DFT results

cubic Mn3Ga [Fm-3m], spins alternating (110) planes by WC -> density of electronic states g(E) within roughly 0.4 eV on either side of the Fermi level 1.126 states/eV per atom, largest local spin magnetic moment μ_spin 2.064 μ_B, E − E_FM (FM-initialized reference) -39.05 meV per Mn atom; vs measured: Mn3Ga (I4/mmm): ordered moment = 3 μB (powder, for Mn, neutron diffraction)
orthorhombic tungsten chromium oxide WCrO4 [Cmmm], under uniaxial strain of +1.5% in the [001] direction, other dimensions fixed by DFT (PBE) -> density of electronic states g(E) within roughly 0.4 eV on either side of the Fermi level 0.206 states/eV per atom, largest local spin magnetic moment μ_spin 2.719 μ_B, strain energy per atom 2.015 meV per atom, stress along the uniaxial loading direction (positive for tension) 4.257 GPa
Lu4PdGe8 [Pmm2], at 5 GPa by MS2 -> density of electronic states g(E) within roughly 0.4 eV on either side of the Fermi level 0.331 states/eV per atom
triclinic ordered Ta0.75Nb0.25C [P-1], ordering with C2/m symmetry, 42% of pairs unlike by DFT (PBE) -> density of electronic states g(E) within roughly 0.4 eV on either side of the Fermi level 0.334 states/eV per atom
alpha-Ta5Si3 [I4/mcm], -0.5% biaxial strain in the (110) plane by DFT (PBEsol) -> density of electronic states g(E) within roughly 0.4 eV on either side of the Fermi level 0.363 states/eV per atom, strain energy per atom 1.161 meV per atom, mean biaxial stress (tension positive) -2.241 GPa
monoclinic niobium tungsten hafnium oxide NbWHf2O8 [Pm], cell parameters taken from NbWTi2O8 by r2SCAN meta-GGA -> density of electronic states g(E) within roughly 0.4 eV on either side of the Fermi level 0.272 states/eV per atom
tetragonal intermetallic AlMn [P4/mmm] by DFT (PBE) (remark: not the ground state) -> density of electronic states g(E) within roughly 0.4 eV on either side of the Fermi level 1.315 states/eV per atom, largest local spin magnetic moment μ_spin 1.616 μ_B; vs measured: AlMn (τ, P4/mmm): ordered moment = 1.94 μB (for Mn)
monoclinic intermetallic Nb4Co7Cu [P2/m] by r2SCAN meta-GGA -> density of electronic states g(E) within roughly 0.4 eV on either side of the Fermi level 1.418 states/eV per atom